Simulation summary

| Crystal | Symmetry | Case | Functional | Remark | Result | observed |
|---|---|---|---|---|---|---|
| GeSb2Te4 | R3m | - | rVV10 | without LO-TO splitting | highest phonon wavenumber at q = 0 (without LO–TO splitting) 171 cm^-1 | GeSb2Te4 (alloy, R-3m): highest zone-centre phonon = 172.5 cm⁻¹ (film, Raman scattering at 633 nm) |
| Nowotny–Juza LiZnAs | - | - | PBEsol0 | - | calculated lowest direct band-gap energy E_dir 1.991 eV | band gap = 1.51 eV (300 K, optical absorption edge) |
| CdHgZn5Se7 (cadmium mercury zinc selenide) | R3m | - | DFT-r2SCAN | - | electron effective mass 0.10 m_e | - |
| Nb | Fddd | - | HISS | - | mean atomic volume 18.2 Å³/atom | Nb (Im-3m): volume = 17.98 Å³/atom (diffraction) |
| BaPb2F6 (barium lead fluoride) | Immm | 7.5 GPa | DFT-PBEsol | without LO-TO splitting | highest phonon wavenumber at q = 0 (without LO–TO splitting) 349 cm^-1 | - |
| LiRhF4 (lithium rhodium fluoride) | Cmmm | - | DFT (LDA) | - | mean atomic volume 10.5 Å³/atom | - |
| ZrC | P6/mmm | - | SevenNet-0 (machine-learned potential) | - | formation energy per atom -0.02 eV per atom | ZrC (NaCl type, Fm-3m): formation enthalpy = -0.954 eV/atom (298 K) |
| KIrS2 | P-3m1 | - | optB88-vdW | - | lowest q = 0 optical phonon frequency ν_opt (minus sign if imaginary) 105.3 cm^-1 | - |
| ZrSe2 | Pbca | - | DFT-HSE06 | - | calculated lowest direct band-gap energy E_dir 1.280 eV | ZrSe2 (P-3m1): smallest direct gap = 1.61 eV |
| MgSc2In | P4/mmm | - | DFT-HSE06 | - | calculated energy band gap 0.00 eV | - |
| Na2RuBr6 (sodium ruthenium bromide) | Fm-3m | - | DFT-r2SCAN | doubtful: the run may have ended in a false, metastable or unconverged electronic or spin state; without LO-TO splitting | highest phonon wavenumber at q = 0 (without LO–TO splitting) 238 cm^-1 | - |
| Zn5S2Se2Te | R3m | - | DFT-HSE06 | - | formation energy per atom -0.82 eV per atom | - |
| ZrMn2O6 (zirconium manganese oxide) | P-31m | 7.5 GPa | DFT-HSE06 | not the ground state | volume change -2.923 % | - |
| LaGa6Pd intermetallic | P4/mmm | - | DFT-r2SCAN | - | intrinsic resistivity at 300 K 23.4 uOhm cm | - |
| MgCdSnSe2S | Cm | - | DFT-HSE06 | - | energy relative to the composition-weighted average of MgCdSnS3 and MgCdSnSe3 in their P3m1 forms 5.833 meV atom⁻¹ | - |
| LuAlSi (lutetium aluminum silicide) | Cmcm | - | DFT-r2SCAN | - | density of states within about 0.2 eV of the Fermi energy 0.254 states/eV per atom; Drude ħω_p (rms average over x, y and z) 4.498 eV; direction-averaged ρλ 18.85 10⁻¹⁶ Ω m² | - |